Task: estimate the DFT-r2SCAN result for TaPd7 (Fm-3m).
Answer: volume 15.1 Å³ per atom

Task: estimate the PET-MAD-S 1.6 (machine-learned potential) result for Na2Hg2CaBi2 (R-3m).
Answer: volume 29.9 Å³ per atom

Q: What does DFT-r2SCAN give for BeCdHgSe3 (Cm)?
A: The hole mass (harmonic mean over directions) is 0.246 m_e, the shear modulus (Hill average) is 21.95 GPa, the Young's modulus (Hill average) is 58.49 GPa, the Poisson's ratio (Hill average) is 0.332 and the longitudinal speed of sound in a polycrystal is 3.727 km/s.

Task: estimate the DFT (LDA) result for NaZnSb (P4/nmm) (+3% biaxial strain in the (001) plane).
Answer: density of states within about 0.2 eV of the Fermi level 0.183 states/eV per atom, energy relative to the unstrained cell 9.565 meV/atom and mean in-plane stress, positive in tension 1.883 GPa

Task: estimate the DFT-r2SCAN result for Ni6CuAgGa4 (I4/mmm) (+2% biaxial strain in the (100) plane).
Answer: theoretical band gap 0.00 eV

Q: What does DFT-PBEsol give for MnAuCu (I4mm)?
A: The elastic constant C12 is 154.0 GPa, the elastic constant C13 is 126.2 GPa, the elastic constant C33 is 236.5 GPa, the elastic constant C44 is 80.30 GPa, the largest spin moment on one atom is 3.654 μB and the magnetocrystalline anisotropy per volume (positive for an easy axis) is -1.514 MJ/m³.

Task: estimate the TASK result for LiOsAs2O6 (R3).
Answer: magnetic moment 0.30 μB per atom

Task: estimate the DFT-r2SCAN result for powellite (calcium molybdate) (+1.6% biaxial strain in (100), no Poisson relaxation).
Answer: theoretical band gap 3.78 eV
As measured, unstrained CaMoO4 (tetragonal scheelite, I41/a) has a band gap of 3.79 eV (powder, UV-vis diffuse reflectance).